Calculated properties

Formula  Space group  Case  Theory  Remark  Highest zone-center phonon frequency [cm⁻¹]  measured
Ag7Sn  Fm-3m  +1.5% biaxial strain in the (111) plane  N12  without LO-TO splitting  164  -
MgTiPtPd  F-43m  -  EAM (force field)  without LO-TO splitting  327  -
In3B2As5  Imm2  -  DFT-PBEsol  without LO-TO splitting  592  -
In2CN2O2  P63/mmc  -  DFT-PBEsol  without LO-TO splitting  2190  -
MgCuZnCdSe4  I-4  at 4 gigapascals  DFT-PBEsol  without LO-TO splitting  308  -
Cu2NiSiO4  P2/m  -0.8% uniaxial deformation along [001]  MACE-MPA-0 (machine-learned potential)  without LO-TO splitting  731  -
atokite (Pd3Sn)  -  -0.75% biaxial strain parallel to (111)  DFT-PBEsol  without LO-TO splitting  215  -
β-silicon nitride  -  at 6 gigapascals  DFT (r2SCAN)  without LO-TO splitting  1096  Si3N4 (P63/m) at ambient pressure: highest zone-centre phonon = 1047 cm⁻¹ (Raman)